Calculated properties

DFT-HSE06 predicts that orthorhombic CaV4O10 in #25 (remark: without scattering by spins) has a κ_lat (a axis, 300 K, HSE06 BTE) of 6.26 W/(m·K), a κL along b at 300 K (BTE, HSE06) of 3.87 W/(m·K), a lattice part of the thermal conductivity parallel to c at 300 K (Boltzmann transport theory, HSE06 hybrid DFT) of 1.53 W/(m·K), a HSE06-BTE average κ_lat at 300 K with no isotope scattering of 3.90 W/(m·K) and a lattice contribution to the thermal conductivity at 300 K, maximum over all directions (Boltzmann transport, HSE06) of 6.26 W/(m·K).

DFT-HSE06 predicts that ScAlO3 in R3m has a κ_lat (a axis, 300 K, HSE06 BTE) of 23.00 W/(m·K), a κL along b at 300 K (BTE, HSE06) of 23.00 W/(m·K), a lattice part of the thermal conductivity parallel to c at 300 K (Boltzmann transport theory, HSE06 hybrid DFT) of 19.40 W/(m·K), a MFP below which phonons contribute 50% of κ_lat at 300 K (HSE06, BTE) of 51.9 nm, a HSE06-BTE average κ_lat at 300 K with no isotope scattering of 21.81 W/(m·K) and a HSE06-BTE ratio of four-phonon to total scattering for heat-conducting modes at T = 300 K of 3.6 %.

DFT-HSE06 gives Cs3KHf2O6 in Pmc21 a κ_lat (a axis, 300 K, HSE06 BTE) of 1.47 W/(m·K), a κL along b at 300 K (BTE, HSE06) of 0.42 W/(m·K), a lattice part of the thermal conductivity parallel to c at 300 K (Boltzmann transport theory, HSE06 hybrid DFT) of 0.58 W/(m·K), a MFP below which phonons contribute 50% of κ_lat at 300 K (HSE06, BTE) of 1.8 nm, a HSE06-BTE average κ_lat at 300 K with no isotope scattering of 0.83 W/(m·K) and a HSE06-BTE ratio of four-phonon to total scattering for heat-conducting modes at T = 300 K of 19.0 %.

DFT-HSE06 predicts that monoclinic NdCrOS2 in #12 (remark: without scattering by spins) has a κ_lat (a axis, 300 K, HSE06 BTE) of 7.12 W/(m·K), a κL along b at 300 K (BTE, HSE06) of 12.07 W/(m·K), a lattice part of the thermal conductivity parallel to c at 300 K (Boltzmann transport theory, HSE06 hybrid DFT) of 6.12 W/(m·K), a HSE06-BTE average κ_lat at 300 K with no isotope scattering of 8.63 W/(m·K) and a lattice contribution to the thermal conductivity at 300 K, maximum over all directions (Boltzmann transport, HSE06) of 12.07 W/(m·K).

DFT-HSE06 gives AgAl3As2Se2 in P-4m2 a κ_lat (a axis, 300 K, HSE06 BTE) of 4.13 W/(m·K), a κL along b at 300 K (BTE, HSE06) of 4.13 W/(m·K), a lattice part of the thermal conductivity parallel to c at 300 K (Boltzmann transport theory, HSE06 hybrid DFT) of 1.29 W/(m·K), a MFP below which phonons contribute 50% of κ_lat at 300 K (HSE06, BTE) of 16.5 nm, a HSE06-BTE average κ_lat at 300 K with no isotope scattering of 3.20 W/(m·K) and a HSE06-BTE ratio of four-phonon to total scattering for heat-conducting modes at T = 300 K of 22.2 %.

DFT-HSE06 predicts that scheelite calcium tungsten oxide has a κ_lat (a axis, 300 K, HSE06 BTE) of 2.41 W/(m·K), a κL along b at 300 K (BTE, HSE06) of 2.41 W/(m·K), a lattice part of the thermal conductivity parallel to c at 300 K (Boltzmann transport theory, HSE06 hybrid DFT) of 2.30 W/(m·K), a MFP below which phonons contribute 50% of κ_lat at 300 K (HSE06, BTE) of 7.5 nm, a HSE06-BTE average κ_lat at 300 K with no isotope scattering of 2.38 W/(m·K) and a HSE06-BTE ratio of four-phonon to total scattering for heat-conducting modes at T = 300 K of 5.9 %. When it is measured, the thermal conductivity is 4.6 W/(m K) (single crystal).

DFT-HSE06 gives orthorhombic Be2AlPN4 in #31 a κ_lat (a axis, 300 K, HSE06 BTE) of 116.50 W/(m·K), a κL along b at 300 K (BTE, HSE06) of 86.27 W/(m·K), a lattice part of the thermal conductivity parallel to c at 300 K (Boltzmann transport theory, HSE06 hybrid DFT) of 107.90 W/(m·K), a MFP below which phonons contribute 50% of κ_lat at 300 K (HSE06, BTE) of 192.2 nm, a HSE06-BTE average κ_lat at 300 K with no isotope scattering of 103.77 W/(m·K) and a HSE06-BTE ratio of four-phonon to total scattering for heat-conducting modes at T = 300 K of 1.5 %.

DFT-HSE06 predicts that orthorhombic CsAgCuTaTe4 in #28 has a κ_lat (a axis, 300 K, HSE06 BTE) of 0.13 W/(m·K), a κL along b at 300 K (BTE, HSE06) of 0.61 W/(m·K), a lattice part of the thermal conductivity parallel to c at 300 K (Boltzmann transport theory, HSE06 hybrid DFT) of 0.57 W/(m·K), a MFP below which phonons contribute 50% of κ_lat at 300 K (HSE06, BTE) of 11.7 nm, a HSE06-BTE average κ_lat at 300 K with no isotope scattering of 0.44 W/(m·K) and a HSE06-BTE ratio of four-phonon to total scattering for heat-conducting modes at T = 300 K of 21.0 %.

DFT-HSE06 gives monoclinic Cs2RbGaOS2 in #14 a κ_lat (a axis, 300 K, HSE06 BTE) of 0.35 W/(m·K), a κL along b at 300 K (BTE, HSE06) of 0.29 W/(m·K), a lattice part of the thermal conductivity parallel to c at 300 K (Boltzmann transport theory, HSE06 hybrid DFT) of 0.35 W/(m·K), a MFP below which phonons contribute 50% of κ_lat at 300 K (HSE06, BTE) of 6.9 nm, a HSE06-BTE average κ_lat at 300 K with no isotope scattering of 0.33 W/(m·K) and a HSE06-BTE ratio of four-phonon to total scattering for heat-conducting modes at T = 300 K of 15.8 %.

DFT-HSE06 predicts that orthorhombic GeSi3 in #33 has a κ_lat (a axis, 300 K, HSE06 BTE) of 65.62 W/(m·K), a κL along b at 300 K (BTE, HSE06) of 68.55 W/(m·K), a lattice part of the thermal conductivity parallel to c at 300 K (Boltzmann transport theory, HSE06 hybrid DFT) of 65.48 W/(m·K), a MFP below which phonons contribute 50% of κ_lat at 300 K (HSE06, BTE) of 1773.0 nm, a HSE06-BTE average κ_lat at 300 K with no isotope scattering of 71.58 W/(m·K) and a HSE06-BTE ratio of four-phonon to total scattering for heat-conducting modes at T = 300 K of 5.0 %. In experiments on Si0.75Ge0.25 (alloy, amorphous), the thermal conductivity is 0.76 W/(m K) (298 K, sputtered film, out-of-plane).

DFT-HSE06 predicts that triclinic Y3CuO6 in #2 has a κ_lat (a axis, 300 K, HSE06 BTE) of 6.19 W/(m·K), a κL along b at 300 K (BTE, HSE06) of 7.18 W/(m·K), a lattice part of the thermal conductivity parallel to c at 300 K (Boltzmann transport theory, HSE06 hybrid DFT) of 5.10 W/(m·K), a MFP below which phonons contribute 50% of κ_lat at 300 K (HSE06, BTE) of 29.4 nm, a HSE06-BTE average κ_lat at 300 K with no isotope scattering of 6.18 W/(m·K) and a HSE06-BTE ratio of four-phonon to total scattering for heat-conducting modes at T = 300 K of 12.0 %.

DFT-HSE06 gives triclinic PdCrF6 in #2 (remark: without scattering by spins) a κ_lat (a axis, 300 K, HSE06 BTE) of 9.17 W/(m·K), a κL along b at 300 K (BTE, HSE06) of 7.47 W/(m·K), a lattice part of the thermal conductivity parallel to c at 300 K (Boltzmann transport theory, HSE06 hybrid DFT) of 11.09 W/(m·K), a HSE06-BTE average κ_lat at 300 K with no isotope scattering of 9.41 W/(m·K) and a lattice contribution to the thermal conductivity at 300 K, maximum over all directions (Boltzmann transport, HSE06) of 11.86 W/(m·K).

DFT-HSE06 predicts that CoSbS in Pbca has a κ_lat (a axis, 300 K, HSE06 BTE) of 21.72 W/(m·K), a κL along b at 300 K (BTE, HSE06) of 23.41 W/(m·K), a lattice part of the thermal conductivity parallel to c at 300 K (Boltzmann transport theory, HSE06 hybrid DFT) of 17.67 W/(m·K), a MFP below which phonons contribute 50% of κ_lat at 300 K (HSE06, BTE) of 161.3 nm, a HSE06-BTE average κ_lat at 300 K with no isotope scattering of 21.26 W/(m·K) and a HSE06-BTE ratio of four-phonon to total scattering for heat-conducting modes at T = 300 K of 1.5 %. When it is measured, the thermal conductivity is 7.86 W/(m K) (polycrystal, 98% dense, 300 K, laser flash with DSC heat capacity).

DFT-HSE06 predicts that Ga4SnO8 in C2/m has a κ_lat (a axis, 300 K, HSE06 BTE) of 8.47 W/(m·K), a κL along b at 300 K (BTE, HSE06) of 19.43 W/(m·K), a lattice part of the thermal conductivity parallel to c at 300 K (Boltzmann transport theory, HSE06 hybrid DFT) of 11.37 W/(m·K), a MFP below which phonons contribute 50% of κ_lat at 300 K (HSE06, BTE) of 52.9 nm, a HSE06-BTE average κ_lat at 300 K with no isotope scattering of 13.32 W/(m·K) and a HSE06-BTE ratio of four-phonon to total scattering for heat-conducting modes at T = 300 K of 5.2 %.

DFT-HSE06 predicts that monoclinic nickel metasilicate (NiSiO3) in #15 (remark: without scattering by spins) has a κ_lat (a axis, 300 K, HSE06 BTE) of 4.08 W/(m·K), a κL along b at 300 K (BTE, HSE06) of 3.30 W/(m·K), a lattice part of the thermal conductivity parallel to c at 300 K (Boltzmann transport theory, HSE06 hybrid DFT) of 7.68 W/(m·K), a HSE06-BTE average κ_lat at 300 K with no isotope scattering of 5.12 W/(m·K) and a lattice contribution to the thermal conductivity at 300 K, maximum over all directions (Boltzmann transport, HSE06) of 7.94 W/(m·K).

DFT-HSE06 gives Pd2Ga2O7 in P2/m a κ_lat (a axis, 300 K, HSE06 BTE) of 4.83 W/(m·K), a κL along b at 300 K (BTE, HSE06) of 17.06 W/(m·K), a lattice part of the thermal conductivity parallel to c at 300 K (Boltzmann transport theory, HSE06 hybrid DFT) of 6.27 W/(m·K), a MFP below which phonons contribute 50% of κ_lat at 300 K (HSE06, BTE) of 46.1 nm, a HSE06-BTE average κ_lat at 300 K with no isotope scattering of 9.45 W/(m·K) and a HSE06-BTE ratio of four-phonon to total scattering for heat-conducting modes at T = 300 K of 9.4 %.